Calculated properties

| crystal | symmetry | case | theory | atomic volume [Å³ per atom] | experiment |
|---|---|---|---|---|---|
| AgInSnS4 | I-4 | - | r²SCAN+rVV10 | 25.3 | - |
| NaLa(CO3)2 | Pmc2_1 | - | PBE0 | 13.0 | - |
| CeRhPt2 | P-3m1 | - | r2SCAN meta-GGA | 17.3 | - |
| HfSn2O6 | Pnnm | - | r2SCAN meta-GGA | 12.3 | - |
| Hf2ZnGa5 | P4/mmm | - | GGA-PBE | 17.0 | - |
| MnCr(BO3)2 | P-1 | - | GGA-PBE | 9.0 | - |
| Hf2CN | Fd-3m | - | r2SCAN meta-GGA | 12.1 | - |
| SrY2TiO6 | P2_1 | - | r²SCANh | 12.9 | - |
| Cu2ZnI4 | I-4 | - | r²SCAN+rVV10 | 30.2 | - |
| BaSrCeFeO6 | I-4m2 | - | r2SCAN meta-GGA | 14.3 | - |
| KCuSe | P6_3/mmc | - | HSE06 hybrid DFT | 24.6 | volume 24.06 Å³/atom (diffraction) |
| Sc3Zr3N2S4 | P-6m2 | - | r2SCAN meta-GGA | 15.6 | - |
| CaNiSi | P4/nmm | - | r²SCAN+rVV10 | 18.2 | - |
| CrTiNbO6 | P4_2nm | - | r²SCAN+U | 10.7 | - |
| LiCr2VO6 | R3 | - | r2SCAN meta-GGA | 9.5 | - |
| Gd2CuO4 | I4/mmm | - | r²SCAN+rVV10 | 12.6 | volume 12.85 Å³/atom (diffraction) |
| K6Cu2Sn5Sb7 | P3m1 | spin polarization neglected | r2SCAN meta-GGA | 34.2 | - |
| AlHSe | C2 | - | r²SCAN+rVV10 | 16.9 | - |
| Cs3V2O5F4 | P-1 | - | r2SCAN meta-GGA | 20.8 | - |
| BaGe2As2 | P4_2mc | - | r2SCAN meta-GGA | 26.9 | volume 26.26 Å³/atom (diffraction) |
| RbLu(CO3)2 | P2_1/m | - | PBE0 | 14.1 | - |
| NaAgBiO3 | Pnn2 | - | r2SCAN meta-GGA | 15.2 | - |
| Li2NiAuO4 | I4/mmm | - | r²SCAN+U | 9.3 | - |
| SnF4 | P4/mbm | - | r²SCAN+rVV10 | 20.9 | SnF4 (I4/mmm): volume 13.01 Å³/atom (diffraction) |